Calculated properties

CuRh<sub>2</sub>O<sub>4</sub> (copper rhodium oxide) in Fd-3m, no. 227, (001)-plane biaxial strain: +1%, cell clamped out of plane | revPBE | largest single-site spin moment (m<sub>max</sub>) 0.000 Bohr magnetons; vs measured: CuRh2O4 (I41/amd): ordered moment 0.56 μB (for Cu, reduced by quantum fluctuations, at 4 K, by neutron diffraction, on a powder)
RuBiO<sub>3</sub> (ruthenium bismuth oxide) in R-3, no. 148 | PBE+D3(BJ) | largest single-site spin moment (m<sub>max</sub>) 0.647 Bohr magnetons
MnCdSSe in Cm, no. 8, (001)-plane biaxial strain: -1.5%, cell clamped out of plane | optB88-vdW | largest single-site spin moment (m<sub>max</sub>) 4.479 Bohr magnetons | strain energy E<sub>s</sub> 4.489 meV atom⁻¹ | average in-plane normal stress (+ tensile, − compressive) -1.910 GPa
Sr<sub>3</sub>MnFeO<sub>6</sub> (strontium manganese iron oxide) in R-3c, no. 167 | PBE+U | largest single-site spin moment (m<sub>max</sub>) 3.760 Bohr magnetons
H<sub>2</sub>MnO<sub>2</sub>, two-dimensional (2D) nanosheet, biaxial in-plane strain ε = -1% | PBEsol | largest single-site spin moment (m<sub>max</sub>) 4.476 Bohr magnetons | strain energy E<sub>s</sub> 1.269 meV atom⁻¹ | mean normal membrane stress (tension positive) -0.788 N/m
CrNbSe<sub>4</sub> (chromium niobium selenide), two-dimensional (2D) nanosheet | HSE06 (remark: doubtful: the run may have ended in a false, metastable or unconverged electronic or spin state) | largest single-site spin moment (m<sub>max</sub>) 3.005 Bohr magnetons
Mg3Co3Al7 in P63/mmc | PBE | largest single-site spin moment (m<sub>max</sub>) 0.000 Bohr magnetons
Tl<sub>2</sub>MnF<sub>6</sub> (thallium manganese fluoride) in P4<sub>2</sub>/mnm, no. 136 | r²SCAN | largest single-site spin moment (m<sub>max</sub>) 4.250 Bohr magnetons
Cs<sub>2</sub>LiFeF<sub>6</sub> (cesium lithium iron fluoride) in P-3m1, no. 164, fixed Rb<sub>2</sub>LiFeF<sub>6</sub> cell | HSEsol | largest single-site spin moment (m<sub>max</sub>) 4.305 Bohr magnetons
AsFeNi2O6 in R3 | r²SCAN | largest single-site spin moment (m<sub>max</sub>) 1.633 Bohr magnetons
Li<sub>2</sub>Ag<sub>3</sub>MnF<sub>8</sub> (lithium silver manganese fluoride) in P1, no. 1 | PBE+U | largest single-site spin moment (m<sub>max</sub>) 3.850 Bohr magnetons
Nb<sub>9</sub>Co<sub>4</sub>Si (niobium cobalt silicide) in I4/mcm, no. 140 | PBE | largest single-site spin moment (m<sub>max</sub>) 0.000 Bohr magnetons
Na<sub>2</sub>FeO<sub>3</sub> (sodium iron oxide) in Cmc2<sub>1</sub>, no. 36, (001) biaxial strain, ε = +1% | PW91 | largest single-site spin moment (m<sub>max</sub>) 2.654 Bohr magnetons
Lu<sub>3</sub>Ni<sub>2</sub>Si<sub>3</sub> (lutetium nickel silicide) in Cmcm, no. 63 | PBE | largest single-site spin moment (m<sub>max</sub>) 0.000 Bohr magnetons
LiAg<sub>3</sub>V<sub>4</sub>O<sub>12</sub> (lithium silver vanadium oxide) in Cm, no. 8 | PBE+U | largest single-site spin moment (m<sub>max</sub>) 0.000 Bohr magnetons
Li6MnNi2O6 in C2/c | r²SCAN | largest single-site spin moment (m<sub>max</sub>) 4.470 Bohr magnetons
RbMnSb (rubidium manganese antimonide) in P4/nmm, no. 129, (001) biaxial strain, ε = +3% | TASK | largest single-site spin moment (m<sub>max</sub>) 4.293 Bohr magnetons; vs measured: unstrained RbMnSb (P4/nmm): ordered moment 4.22 μB (powder, for Mn, 9.9 K, neutron diffraction)
perovskite RbMnF3 in Pm-3m | PBE | largest single-site spin moment (m<sub>max</sub>) 4.513 Bohr magnetons
rutile FeF2 in P42/mnm, -1% biaxial strain in the (001) plane | PBE (remark: doubtful: it relaxed to a cell whose proportions differ from the given one's by over 8%) | largest single-site spin moment (m<sub>max</sub>) 3.512 Bohr magnetons | strain energy E<sub>s</sub> 1.294 meV atom⁻¹ | average in-plane normal stress (+ tensile, − compressive) -1.170 GPa; vs measured: unstrained FeF2 (P42/mnm): ordered moment 4 μB (for Fe, 23 K)
B1 neodymium monosulfide | HSE06 | largest single-site spin moment (m<sub>max</sub>) 2.938 Bohr magnetons
rhombohedral lanthanum manganite | PBE | largest single-site spin moment (m<sub>max</sub>) 3.280 Bohr magnetons; vs measured: LaMnO3 (orthorhombic, Pnma): ordered moment 3.7 μB (for Mn, 4.2 K)
PbNiCl<sub>4</sub> (lead nickel chloride) in C2/m, no. 12 | rev-vdW-DF2 | largest single-site spin moment (m<sub>max</sub>) 1.441 Bohr magnetons
MgNiO<sub>2</sub> (magnesium nickel oxide) in R-3m, no. 166 | PBE | largest single-site spin moment (m<sub>max</sub>) 1.551 Bohr magnetons
MnMgGeO<sub>5</sub> in C2/c, no. 15 | r²SCAN | largest single-site spin moment (m<sub>max</sub>) 2.900 Bohr magnetons
Ag<sub>2</sub>NiV<sub>3</sub>O<sub>10</sub> (silver nickel vanadium oxide) in Pm, no. 6 | PBE+U | largest single-site spin moment (m<sub>max</sub>) 1.780 Bohr magnetons
MnNaSiO<sub>4</sub> in Pnma, no. 62 | r²SCAN | largest single-site spin moment (m<sub>max</sub>) 3.770 Bohr magnetons
ReTiS<sub>3</sub>Se in P3m1, no. 156, (0001) biaxial strain, ε = -3% | PBE+D3(BJ) | largest single-site spin moment (m<sub>max</sub>) 0.228 Bohr magnetons | strain energy E<sub>s</sub> 18.35 meV atom⁻¹ | average in-plane normal stress (+ tensile, − compressive) -4.874 GPa
MnBi<sub>2</sub>Te<sub>4</sub> (manganese bismuth telluride) in R-3m, no. 166 | rev-vdW-DF2 | largest single-site spin moment (m<sub>max</sub>) 4.164 Bohr magnetons; vs measured: ordered moment 4.04 μB (for Mn, 10 K, neutron powder diffraction)
CrI<sub>2</sub> (chromium diiodide) in P2<sub>1</sub>, no. 4, (010)-plane biaxial strain: +4.5%, cell clamped out of plane | PBE+D3(BJ) | largest single-site spin moment (m<sub>max</sub>) 3.656 Bohr magnetons | strain energy E<sub>s</sub> 20.76 meV atom⁻¹ | average in-plane normal stress (+ tensile, − compressive) 2.207 GPa; vs measured: unstrained CrI2 (Cmc21): ordered moment 2.95 μB (for Cr, 8 K, time-of-flight neutron powder diffraction)
Fe3CoZr2O8 in C2/c | r²SCAN | largest single-site spin moment (m<sub>max</sub>) 3.610 Bohr magnetons
CrNbN<sub>2</sub> (chromium niobium nitride) in Fd-3m, no. 227 | HSE06 | largest single-site spin moment (m<sub>max</sub>) 2.367 Bohr magnetons
K4MoPtF12 in R-3m | PBE | largest single-site spin moment (m<sub>max</sub>) 1.060 Bohr magnetons